Task: estimate the DD-PBE0 result for ZnO.
Answer: computed energy band gap 2.9 eV
When it is measured, the band gap is 3.3 eV (298 K).

Task: estimate the GGA-PBEsol result for AcCuOTe (P4/nmm, No. 129) (biaxially strained by -1% in the (001) plane) (remark: doubtful).
Answer: average ε_∞ 8.661 and long-wavelength refractive index n_∞ averaged over polarisation directions 2.943

Q: What does SevenNet-l3i5 (machine-learned potential) give for InAlO3 (P63/mmc, No. 194) (3 GPa)?
A: The softest optical mode frequency at q = 0 (negative if unstable) is 91.67 1/cm.

Q: What does mBEEF give for Ca2Pt3Cu (R-3m, No. 166)?
A: The computed energy band gap is 0.0 eV.

Q: What does GGA-PBEsol give for CaAl2GaSi (I4mm, No. 107)?
A: The DOS within ~0.2 eV of E_F is 0.447 states/eV per atom.

Q: What does HSE give for GeSi8C (R3m, No. 160)?
A: The V/N is 18 A^3/atom.

Task: estimate the r²SCAN result for LiSc2NbO6 (R3, No. 146) (biaxially strained by +3% in the (0001) plane).
Answer: softest optical mode frequency at q = 0 (negative if unstable) 153.5 1/cm

Task: estimate the r²SCAN result for MoPt (P-6m2, No. 187).
Answer: ρ(300 K) 12 μΩ·cm

Task: estimate the r²SCAN result for β-Al2TiO5 (-1.2% [010] uniaxial strain).
Answer: lattice constant a 3.607 Å, b 9.235 Å, length of lattice vector c 9.683 Å, D_calc 3.744 g cm⁻³, mean nearest-neighbor separation 1.844 Å and d_min(O–first shell) 1.817 Å
Experimentally, Al2TiO5 (pseudobrookite, Cmcm) has a = 3.6 Å (Cmcm setting, single-crystal X-ray diffraction, on the paper's own axes). Experimentally, unstrained Al2TiO5 (Cmcm) has a density of 3.7 g/cm³.

Q: What does AM05 give for LaAgPt2Al2 (Cccm, No. 66)?
A: The heat of formation is -0.8 eV atom⁻¹.

Task: estimate the GGA-PBEsol result for SrCaMgP2 (Cmc21, No. 36).
Answer: CBM effective mass 0.33 m0

Q: What does PET-MAD-S 1.6 (machine-learned potential) give for HfRhPdAg (Pmmm) (remark: without LO-TO splitting)?
A: The highest Γ-point phonon frequency is 206 1/cm.

Task: estimate the optB88-vdW result for Sr6Ag3AlSn2 (C2, No. 5) (remark: doubtful: it includes the strain energy of another functional's geometry).
Answer: alloy formation enthalpy from the Amm2 parent compounds Sr2AgAl and Sr2AgSn -4.021 meV per atom

Task: estimate the PBEsol+DMFT result for Nb5VN3 (Cm, No. 8).
Answer: max. long-lived d moment (PM state) 0.281 μB, largest instantaneous d-shell moment m_inst 1.860 μB and quasiparticle mass renormalisation 1.196

Task: estimate the r²SCAN result for In2Sb (P63/mmc, No. 194).
Answer: DOS within ~0.4 eV of E_F 0.356 states/eV per atom

Q: What does r²SCAN give for CdZr3N4 (I4/mmm, No. 139)?
A: The heat of formation is -1.4 eV atom⁻¹.

Q: What does r²SCAN give for La2TaNbS8 (C2) (remark: doubtful)?
A: The m_h* (harmonic average over directions) is 0.511 m0.

Task: estimate the SevenNet-l3i5 (machine-learned potential) result for Li3AgCl4 (R3m) (+2% biaxial strain in the (0001) plane).
Answer: V/N 23 A^3/atom

Task: estimate the GGA-PBEsol result for CaCuGeH (P4/nmm).
Answer: bulk modulus 57 GPa

Q: What does GGA-PBEsol give for Hf4SiC2S (P-6m2, No. 187) (remark: without LO-TO splitting)?
A: The highest Γ-point phonon frequency is 604 1/cm.

Task: estimate the GGA-PBEsol result for RbRhS2 (P-3m1, No. 164) (remark: without LO-TO splitting).
Answer: highest Γ-point phonon frequency 324 1/cm

Q: What does HSE06+D3(BJ) give for LuGaTe3 (Cmc21)?
A: The computed lowest direct bandgap is 0.942 eV, the m_h* (harmonic average over directions) is 0.287 m0, the G_VRH is 17.18 GPa, the isotropic Young's modulus in the Voigt–Reuss–Hill (VRH) scheme is 43.76 GPa and the Voigt-Reuss-Hill Poisson ratio ν_VRH is 0.274.

Task: estimate the GGA-PBEsol result for IrCu4Al3 (P3m1, No. 156).
Answer: computed energy band gap 0.0 eV

Task: estimate the GGA-PBEsol result for AgTlSiSe4 (I-4, No. 82).
Answer: heat of formation -0.3 eV atom⁻¹

Task: estimate the r²SCAN result for Ba3La (Pm-3m) (remark: doubtful).
Answer: ρ(300 K) 221 μΩ·cm

Task: estimate the r²SCAN result for ordered Cd0.5Zn0.5Te (P-4m2, No. 115).
Answer: heat of formation -0.6 eV atom⁻¹

Q: What does r²SCAN give for Mg3Mo2WRh6 (Cmmm, No. 65)?
A: The D_calc is 10.02 g cm⁻³, the mean nearest-neighbor separation is 2.670 Å, the lattice constant a is 4.053 Å, the b is 12.16 Å, the length of lattice vector c is 7.169 Å and the mean nearest-neighbour (NN) distance of tungsten for a coordination number of 12 is 2.754 Å.

Task: estimate the DFT-LDA result for SrIrNiP2 (I-4m2).
Answer: V/N 17 A^3/atom

Task: estimate the mBJ result for LiBeP (P4/nmm, No. 129) (+1.5% [001] uniaxial strain).
Answer: CBM effective mass 0.35 m0

Q: What does DFT-LDA give for PtSe (R3m, No. 160)?
A: The DOS within ~0.2 eV of E_F is 0.480 states/eV per atom.

Task: estimate the PET-OMAD-S (machine-learned potential) result for Cd2Sn2S3Se (R3m, No. 160).
Answer: bulk modulus 65 GPa

Task: estimate the mBEEF result for In3AlAs2Bi2 (P3m1, No. 156).
Answer: V/N 32 A^3/atom